Simulation summary

At the MACE-MPA-0 (machine-learned potential) level, Al4 Cu1 Ir1 (C2/m) (remark: without LO-TO splitting) shows a top zone-centre optical mode of 375 cm-1.
At the r2SCAN meta-GGA level, Cl2 F1 K1 (P4/mmm) (on the lattice of RbCl2F) (remark: without LO-TO splitting) shows a top zone-centre optical mode of 445 cm-1.
According to HSE06 hybrid DFT, P1 Rb1 Zn1 (P6_3/mmc) (remark: without LO-TO splitting) has a top zone-centre optical mode of 312 cm-1.
According to GGA-PBEsol, Mg3 N2 (R-3c) (at 16 GPa) (remark: without LO-TO splitting) has a top zone-centre optical mode of 659 cm-1.
According to r2SCAN meta-GGA, Cr1 Ti2 (Cmcm) (at 8 GPa) (remark: without LO-TO splitting) has a top zone-centre optical mode of 291 cm-1.
At the SevenNet-0 (machine-learned potential) level, Ba3 Mg1 O1 (Pm-3m) (remark: without LO-TO splitting) shows a top zone-centre optical mode of 143 cm-1.
According to r2SCAN meta-GGA, Co1 Na2 O2 (R-3m) (remark: without LO-TO splitting) has a top zone-centre optical mode of 471 cm-1.
At the PET-MAD-S 1.6 (machine-learned potential) level, Au4 Ga1 Hf1 (Cmmm) (remark: without LO-TO splitting) shows a top zone-centre optical mode of 156 cm-1.
According to r²SCAN+D3(BJ), LiAuAl2S4 (I-4) (remark: without LO-TO splitting) has a top zone-centre optical mode of 457 cm-1.
According to r2SCAN meta-GGA, SrLa2TiO6 (R-3) (remark: without LO-TO splitting) has a top zone-centre optical mode of 667 cm-1.
At the GGA-PBEsol level, ordered AlP0.4As0.6 (I-4m2) (+2% biaxial strain in the (110) plane, other dimensions held) (remark: without LO-TO splitting) shows a top zone-centre optical mode of 424 cm-1.
When Be1 Te1 (F-43m) is measured, the highest zone-centre phonon is 461 cm⁻¹ (film, Raman scattering). According to r²SCAN+D3(BJ), Be1 Te1 (P-3m1) (remark: without LO-TO splitting) has a top zone-centre optical mode of 480 cm-1.
When unstrained In2 S3 (tetragonal defect spinel, I41/amd) is measured, the highest zone-centre phonon is 367 cm⁻¹ (Raman scattering). According to GGA-PBEsol, In2 S3 (R-3c) (-1% biaxial strain in the (11-20) plane) (remark: without LO-TO splitting) has a top zone-centre optical mode of 341 cm-1.
At the CHGNet 0.3.0 (machine-learned potential) level, LaFe2Si2 (I4/mmm) (remark: without LO-TO splitting) shows a top zone-centre optical mode of 295 cm-1.
In experiments on unstrained KTaO3 (Pm-3m), the highest zone-centre phonon is 546 cm⁻¹ (single crystal, 300 K, hyper-Raman scattering). At the rev-vdW-DF2 level, cubic KTaO3 (+1.2% shear strain between [001] and [110]) (remark: without LO-TO splitting) shows a top zone-centre optical mode of 536 cm-1.
According to r2SCAN meta-GGA, Al2 Nb1 Pt1 (P4/mmm) (+0.75% uniaxial strain along [001]) (remark: without LO-TO splitting) has a top zone-centre optical mode of 341 cm-1.
At the PET-OMAD-S (machine-learned potential) level, As2 Ga3 In2 Sb3 (R3m) (-1% biaxial strain in the (10-10) plane) (remark: without LO-TO splitting) shows a top zone-centre optical mode of 246 cm-1.
According to GGA-PBEsol, Bi2 Ir1 Li1 O6 (R3) (remark: without LO-TO splitting) has a top zone-centre optical mode of 623 cm-1.
According to PET-OMat-S (machine-learned potential), Ag1 Ba1 Bi1 Sr1 (F-43m) (at 2 GPa) (remark: without LO-TO splitting) has a top zone-centre optical mode of 100 cm-1.
According to GGA-PBEsol, CrP2 (P63/mmc) (remark: without LO-TO splitting) has a top zone-centre optical mode of 601 cm-1.
According to r2SCAN meta-GGA, double perovskite Ba2ScTaO6 (remark: without LO-TO splitting) has a top zone-centre optical mode of 813 cm-1.
At the PET-OMAD-S (machine-learned potential) level, Ge1 Si11 (Pmm2) (remark: without LO-TO splitting) shows a top zone-centre optical mode of 501 cm-1.
At the MACE-MPA-0 (machine-learned potential) level, rutile NbO2 (remark: without LO-TO splitting) shows a top zone-centre optical mode of 534 cm-1.
At the r2SCAN meta-GGA level, Ca4O3S (I-42m) (at 12 GPa) (remark: without LO-TO splitting) shows a top zone-centre optical mode of 490 cm-1.
According to HSE06 hybrid DFT, Ra2MgSeO6 (Fm-3m) (remark: without LO-TO splitting) has a top zone-centre optical mode of 662 cm-1.
According to MACE-MPA-0 (machine-learned potential), As1 Au1 Te4 (C2/m) (remark: without LO-TO splitting) has a top zone-centre optical mode of 143 cm-1.
At the rVV10 level, Pt1 S2 Sn1 Te2 (P2/m) (-1.2% uniaxial strain along [100]) (remark: doubtful: it relaxed to a cell whose proportions differ from the given one's by over 8%; without LO-TO splitting) shows a top zone-centre optical mode of 276 cm-1.
At the GGA-PBEsol level, C38-type MnAlGe (at 10 GPa) (remark: without LO-TO splitting) shows a top zone-centre optical mode of 373 cm-1.
Experimentally, BaWO4 (I41/a) has a highest zone-centre phonon of 926 cm⁻¹ (scheelite, single crystal, 300 K, Raman scattering). According to GGA-PBEsol, scheelite-type BaWO4 (I4_1/a) (remark: without LO-TO splitting) has a top zone-centre optical mode of 919 cm-1.
According to r2SCAN meta-GGA, Al2 Ca1 S4 (Cccm) (remark: without LO-TO splitting) has a top zone-centre optical mode of 525 cm-1.
According to r2SCAN meta-GGA, Hf2 Mo1 (Cmcm) (on the lattice of Ta2Mo) (remark: without LO-TO splitting) has a top zone-centre optical mode of 197 cm-1.
According to r2SCAN meta-GGA, Ga1 In1 Mg4 N8 Nb2 (Pm) (remark: without LO-TO splitting) has a top zone-centre optical mode of 816 cm-1.